{"formula": "Al1 As5 B1 Ga3(100) surface", "sg": "Imm2", "case": "film thickness 5.8 Å", "xc": "r2SCAN+D3(BJ)", "surface energy σ [J m⁻²]": 0.95}
{"formula": "Co2 Cu1 Ta1", "sg": "P4/mmm", "xc": "HSE06", "density of states within about 0.4 eV of the Fermi energy [states/eV per atom]": 0.157}
{"formula": "Ge1 Hf1 Mo1", "sg": "Pnma", "xc": "PBEsol", "heat of formation [eV atom⁻¹]": -0.60}
{"formula": "Ba2 Ir1 O6", "sg": "P63mc", "xc": "r2SCAN", "lattice parameter a [Å]": 5.725, "c lattice constant [Å]": 9.288}
{"formula": "L12 Pt3Al", "case": "Si_{Al}, 1 out of 8", "xc": "rev-vdW-DF2", "density of states within about 0.4 eV of the Fermi energy [states/eV per atom]": 0.542}
{"formula": "LaNbO4", "sg": "Cmc21", "case": "(110) surface, 7.6 Å film", "xc": "HSE06", "theoretical direct gap Eg,dir [eV]": 5.021, "expt.": "bulk LaNbO4 (monoclinic fergusonite, C2/c): band gap = 4.35 eV (powder, UV-vis diffuse reflectance)"}
{"formula": "As1 Au2 Rb1 S4", "sg": "I222", "xc": "HISS", "average electron effective mass [m_0]": 0.56}
{"formula": "Mo1 S3 Se1 Ta1", "sg": "R3m", "case": "Br_{Se}, 1 out of 4", "xc": "r2SCAN+D3(BJ)", "substitution energy E_sub [eV]": 0.47}
{"formula": "Fe6 Ni1 Pt5(001) surface", "sg": "Immm", "case": "film thickness 11.2 Å", "xc": "PBEsol", "density of states within about 0.2 eV of the Fermi energy [states/eV per atom]": 0.881, "DOS spin polarization near EF [%]": -34.51, "maximum site-projected spin moment [μB]": 3.061}
{"formula": "C3 Ni1 Zr4", "sg": "P63/mmc", "case": "Cl_{C} (site 1 of 2), 1 out of 18", "xc": "HSE06", "density of states within about 0.4 eV of the Fermi energy [states/eV per atom]": 0.260}
{"formula": "LuOCl (lutetium oxychloride)", "sg": "C2/m", "xc": "HSE06+D3(BJ)", "theoretical energy band gap [eV]": 6.06}
{"formula": "Al1 Pt1 Ti1", "sg": "P63/mmc", "case": "Al_{Ti} (q = 0), 36 atoms per supercell, pure elements as reference", "xc": "WC", "remark": "doubtful: it includes the strain energy of another functional's geometry", "ΔEf [eV]": 0.49}
{"formula": "Al2 Hf3 Nb1(11-20) surface", "sg": "P-3m1", "case": "film thickness 9.5 Å", "xc": "PBEsol", "surface energy σ [J m⁻²]": 2.01}
{"formula": "Ca1 Mg4 Pd2", "sg": "P42/mnm", "xc": "LDA", "remark": "doubtful: it includes the strain energy of another functional's geometry", "heat of formation [eV atom⁻¹]": -0.46}
{"formula": "Ga1 Ge1 Mn4", "sg": "Cmcm", "xc": "SevenNet-l3i5 (machine-learned potential)", "polycrystalline shear modulus in the Voigt-Reuss-Hill approximation [GPa]": 24.75, "Young's modulus (Voigt–Reuss–Hill average) [GPa]": 66.53, "maximum phonon frequency at Γ (simulation cell) [cm⁻¹]": 307.9, "ν_VRH": 0.344, "longitudinal wave velocity of the polycrystalline aggregate [km s⁻¹]": 3.744, "polycrystalline transverse sound velocity [km s⁻¹]": 1.826}
{"formula": "Bi4 Sb1 Y5", "sg": "Immm", "xc": "SCAN", "remark": "doubtful: it includes the strain energy of another functional's geometry", "heat of formation [eV atom⁻¹]": -1.13}
{"formula": "ordered CsMg0.5Cd0.5P", "sg": "P-4m2", "case": "Sb_{Cd}, 1 out of 8", "xc": "rev-vdW-DF2", "remark": "doubtful: it includes the strain energy of another functional's geometry", "substitution energy E_sub [eV]": 1.89}
{"formula": "6H-zinc sulfide", "sg": "P63mc", "case": "Ni_{Zn} (site 2 of 3), 1 out of 18", "xc": "r2SCAN+rVV10", "net μ_spin per cell [μB]": 2, "maximum site-projected spin moment [μB]": 1.365}
{"formula": "SnSi3", "sg": "Pm", "xc": "WC", "density of states within about 0.4 eV of the Fermi energy [states/eV per atom]": 0.124}
{"formula": "Cd1 Fr1 I3", "sg": "C2/m", "xc": "PBEsol", "remark": "without LO-TO splitting", "ω_max(Γ) [cm⁻¹]": 166}
{"formula": "BeZnCd8S4Te6", "sg": "Pm", "xc": "PET-OMat-S (machine-learned potential)", "volume per atom [Å3/atom]": 30.0}
{"formula": "tetragonal SRO", "sg": "I4/mcm", "xc": "PBEsol+DMFT", "max. long-lived d moment (PM state) [μB]": 1.189, "largest instantaneous d-shell magnetic moment [μB]": 1.842}
{"formula": "Ca1 Ru2 S6", "sg": "P-31m", "xc": "SevenNet-0 (machine-learned potential)", "heat of formation [eV atom⁻¹]": -0.66}
{"formula": "Ag2 Co3 Cu2(100) surface", "sg": "I4mm", "case": "film thickness 4.0 Å", "xc": "HISS", "density of states within about 0.2 eV of the Fermi energy [states/eV per atom]": 0.295, "DOS spin polarization near EF [%]": -9.09, "maximum site-projected spin moment [μB]": 2.169}